Calculations on zincblende BeSe in F-43m ((001) plane strained biaxially by +3%) with GGA-PBEsol yield a calculated bandgap of 2.13 eV. In the lab, unstrained BeSe (adamantine, F-43m) shows a band gap of 4.3 eV (300 K).

Calculations on trigonal Mo3 S1 Se7 W1 in P3m1 (pressurized to 3 GPa) with GFN1-xTB (tight binding) yield a mean atomic volume of 18.4 Å³/atom.

With r2SCAN+D3(BJ)-ATM, we obtain for KAg3HfSe4 in P-43m a harmonic average of the effective mass of holes over crystal directions of 0.696 m_0.

Calculations on La2PdCuGe2 in P-6m2 (+2.4% uniaxial strain along [1-100]) with r2SCAN+SOC yield a mean atomic volume of 22.9 Å³/atom.

Calculations on In3AlP3Sb in R3m with MACE-MPA-0 (machine-learned potential) yield a formation energy of -0.20 eV/atom.

Calculations on Sr2SeI2 in P-3m1 (on the lattice of Sr2TeI2) with HSE06+D3 yield a min. optical phonon freq. at Γ (imag. as negative) of 40.53 cm⁻¹.

With GGA-PBEsol, we obtain for monoclinic Nb1 Sc4 Te4 in C2/m (keeping the Sc₄SbTe₄ lattice) an average DOS within approximately ±0.2 eV of the Fermi level of 0.612 states/eV per atom.

Calculations on tetragonal Fe1 O1 Pd1 Te1 in P4/nmm (uniaxially strained by -0.5% along [110]) with r²SCAN (remark: doubtful: it relaxed to a cell whose proportions differ from the given one's by over 8%) yield a mean atomic volume of 17.1 Å³/atom.

With r²SCAN, we obtain for triclinic Ge3 In2 Na2 O12 Si1 in P1 (remark: without LO-TO splitting) a highest optical phonon frequency at Γ of 998 cm⁻¹.

Calculations on tetragonal Ti4 W1 in I4/m with GGA-PBEsol yield a bulk modulus B_0 of 131 GPa.

Calculations on Mg3CdSe4 in R-3m with GW (G₀W₀@r2SCAN) yield a calculated bandgap of 2.16 eV.

Calculations on monoclinic Ba2 Bi2 O2 S1 Te2 in C2/m with LDA (remark: doubtful: it includes the strain energy of another functional's geometry) yield an excess enthalpy over a mechanical mixture of C2/m Ba₂Bi₂O₂S₃ and C2/m Ba₂Bi₂O₂Te₃ of -19.45 meV/atom.

With GGA-PBEsol, we obtain for tetragonal Ba4 Bi1 O1 P1 in I4mm (sheared by +0.75% between the [100] and [001] axes) a calculated smallest direct gap of 0.470 eV.

With GGA-PBEsol, we obtain for tetragonal Nb3 Ni2 in I4/mmm (keeping the Nb₃Pd₂ lattice) (remark: without LO-TO splitting) a highest optical phonon frequency at Γ of 178 cm⁻¹.

With HSE, we obtain for LiN3 in R-3m a mean atomic volume of 11.2 Å³/atom.

With r2SCAN+D3(BJ), we obtain for hexagonal Fr1 Lu1 Te2 in P6₃/mmc a calculated bandgap of 1.63 eV.

Calculations on tetragonal La1 Ni1 Y2 in P4mm with r²SCAN yield an average DOS within approximately ±0.2 eV of the Fermi level of 1.407 states/eV per atom, a Fermi velocity averaged over the Fermi surface of 2.606 10⁵ m/s, a Drude plasma energy ħω_p averaged over directions of 3.378 eV, an ab-plane unscreened plasma frequency of 3.606 eV, an unscreened plasma frequency along c of 2.866 eV and a ⟨ρλ⟩ (orientational average) of 14.05 10⁻¹⁶ Ω m².

Calculations on Ni3S2 in R32 with LDA yield a mean atomic volume of 12.5 Å³/atom. Experiment gives it a volume of 13.60 Å³/atom (diffraction).

Calculations on trigonal Co1 Pt2 Si6 in P-3m1 with PET-OMat-S (machine-learned potential) yield a mean atomic volume of 15.1 Å³/atom.

Calculations on orthorhombic Bi2 O6 Te1 in Ccce with r²SCAN yield an average ε_∞ of 5.459 and a directionally averaged long-wavelength refractive index of 2.336.

Calculations on tetragonal Ge1 La1 P1 Rh2 in I4mm with PET-OMAD-S (machine-learned potential) yield a mean atomic volume of 17.2 Å³/atom.

Calculations on tetragonal Au2 Hf1 Mg1 in P4/mmm with GGA-PBEsol yield a min. optical phonon freq. at Γ (imag. as negative) of 69.01 cm⁻¹.

With optB88-vdW, we obtain for tetragonal As1 Cd4 Cl2 Sb1 in I-4 (remark: doubtful: it includes the strain energy of another functional's geometry) a formation energy of -0.48 eV/atom.

Calculations on monoclinic As3 Ga2 In2 Sb1 in C2 with PET-MAD-S 1.6 (machine-learned potential) yield a polycrystalline P-wave velocity of 4.149 km/s, a speed of sound (shear waves, polycrystal) of 2.344 km/s and an elastic Debye temperature θ_D of 258.9 K.

With SevenNet-l3i5 (machine-learned potential), we obtain for tetragonal Hf1 In4 Sc3 in I4/mmm a bulk modulus B_0 of 76 GPa.

Calculations on monoclinic As2 Mg2 P1 Sb1 Si2 in C2 with GGA-PBEsol (remark: doubtful) yield a static dielectric constant ε_0 of 13.3.

With r²SCAN, we obtain for triclinic Al2 Cd1 Se1 Te3 in P1 (uniaxially strained by +3% along [010]) a static dielectric constant ε_0 of 9.5.

With HSE, we obtain for BaInN in P4/nmm a formation energy of -0.33 eV/atom.

With r²SCAN, we obtain for InAlGaP2Sb in Cm a formation energy of -0.33 eV/atom.

With HSE, we obtain for tetragonal Pd3 W1 in I4/mmm (uniaxially strained by +1% along [110]) an average DOS within approximately ±0.2 eV of the Fermi level of 0.498 states/eV per atom, a Fermi velocity averaged over the Fermi surface of 5.232 10⁵ m/s, a total energy per atom referenced to zero strain of 1.225 meV/atom and a σ (uniaxial, tension positive) of 2.730 GPa.

With GGA-PBEsol, we obtain for AgZn2AlS4 in I-42m an average ε_∞ of 6.189, a directionally averaged long-wavelength refractive index of 2.488 and a refractive index difference n_e − n_o of -0.022.

With HSE, we obtain for hexagonal Au1 Cu1 In2 O4 in P-6m2 (pressurized to 4 GPa) a mean atomic volume of 13.8 Å³/atom.